Calculated properties

compound  space group  case  observed  functional  remark  top zone-centre optical mode [cm-1]
marcasite-type OsSb2  -  -  -  r²SCAN  without LO-TO splitting  233
HfN4TaV2  Pmm2  -  -  MACE-MPA-0 (machine-learned potential)  without LO-TO splitting  618
Ag2PtF6  R-3  -  -  PET-MAD-S 1.6 (machine-learned potential)  without LO-TO splitting  578
InPd2Sr  P63/mmc  uniaxial [11-20] strain of +1%  -  HSE06  without LO-TO splitting  176
GeS6Sc2Si  R3  -  -  MACE-MPA-0+D3(BJ) (machine-learned potential)  without LO-TO splitting  501
Al2LaSi2  P-3m1  under biaxial strain of +3% in the (0001) plane  -  HSE06  without LO-TO splitting  349
MgRu2W  P4/mmm  -  -  GGA-PBEsol  without LO-TO splitting  334
Ba2O6SnZr  Fm-3m  -  -  PET-OMAD-S (machine-learned potential)  without LO-TO splitting  753
CoMn  Pm-3m  -  -  HSE06  doubtful; without LO-TO splitting  246
SrMoO4  C2/c  on the lattice of HgMoO4  unstrained SrMoO4 (I41/a): highest zone-centre phonon = 887 cm⁻¹ (powder, Raman)  GGA-PBEsol  without LO-TO splitting  871
Au2BaO2  I41/amd  -  -  r²SCAN  without LO-TO splitting  538
Cr3Si-type Nb3Rh  -  (111) in-plane biaxial strain of +2%, no out-of-plane cell relaxation  -  GGA-PBEsol  without LO-TO splitting  275